| Crystal | Symmetry | Functional | Formation energy from the elements [eV atom⁻¹] | measured |
|---|---|---|---|---|
| vacancy-ordered double perovskite Rb2SnBr6 | Fm-3m | LAK | -1.35 | - |
| sodium nitrite (NaNO2) | No. 44 | r²SCAN+D3 | -0.97 | formation enthalpy = -359 kJ/mol (rhombic, 298 K) |
| columbite-type calcium metaniobate | - | BEEF-vdW | -2.90 | formation enthalpy = -2675.2 kJ/mol, or -3.0807 eV/atom (298 K) |
| α-dicobalt silicide | - | r²SCAN+D4 | -0.35 | formation enthalpy = -27.6 kcal/mol (Co2Si type, orthorhombic) |
| calcite (calcium carbonate) | - | optB88-vdW | -2.47 | formation enthalpy = -2.5018 eV/atom (calcite, 298 K) |
| cubic plumbous fluoride | - | rVV10 | -2.51 | formation enthalpy = -676.13 kJ/mol, or -2.3359 eV/atom (beta) |
| InSb2S4Cl | No. 12 | PBE+D3 | -0.55 | - |
| NiAs-type PtPb | - | GGA-PBE | -0.22 | formation enthalpy = -69 kJ/mol, or -0.36 eV per atom (give or take 0.034, by direct synthesis calorimetry) |
| Co2MnGe | Fm-3m | HSE | -0.19 | formation enthalpy = -126.4 kJ/mol, or -0.3275 eV/atom (powder, 298 K, high-temperature direct synthesis calorimetry) |
| LaAu2Ge2 | No. 139 | optB86b-vdW | -0.63 | - |
| Li2In2SiSe6 | No. 9 | vdW-DF3-opt2 | -0.73 | - |
| sperrylite (platinum diarsenide) | - | HSE | -0.68 | formation enthalpy = -176 kJ/mol (give or take 0.051, at 298 K, from decomposition pressures by torsion effusion) |
| rutile iron difluoride | - | rev-vdW-DF2 | -1.98 | formation enthalpy = -2.457 eV/atom (298 K) |
| dithulium trisulfide (Tm2S3) | No. 206 | MS2 | -2.21 | - |
| scheelite-type BaWO4 | I41/a | PBE0 | -2.70 | formation enthalpy = -407 kcal/mol (298 K) |
| antigorite m = 17 (Mg48Si34O85(OH)62) | - | BLYP | -2.34 | formation enthalpy = -70942 kJ/mol (antigorite, 298 K, natural sample A, slight iron content, drop solution calorimetry) |
| eitelite Na2Mg(CO3)2 | - | optB86b-vdW | -2.01 | - |
| PdGa | P213 | PET-OMat (a learned potential that was trained on PBE), at its own relaxed structure and not DFT's | -0.66 | formation enthalpy = -143 kJ/mol (give or take 0.024, by high-temperature direct synthesis calorimetry) |
| PtCu3 | No. 221 | r²SCAN, corrected for spin-orbit coupling | -0.15 | formation enthalpy = -43.19 kJ/mol (powder, direct synthesis calorimetry) |
| gamma-indium(II) selenide | - | PET-OMATPES (a learned potential that was trained on r²SCAN), at its own relaxed structure and not DFT's | -0.68 | formation enthalpy = -118 kJ/mol (at 298 K) |
| rhombohedral divanadium trioxide | - | GGA-PBEsol | -2.37 | formation enthalpy = -296 kcal/mol (298 K) |
| C16 Zr2Ni | I4/mcm | MS2 | -0.31 | formation enthalpy = -0.3234 eV/atom (298 K, direct synthesis calorimetry) |
| CuNb3O8 | P21/c | optB88-vdW | -2.60 | - |
| LiBa4Ta3O12 | P63mc | r²SCAN0 | -3.28 | - |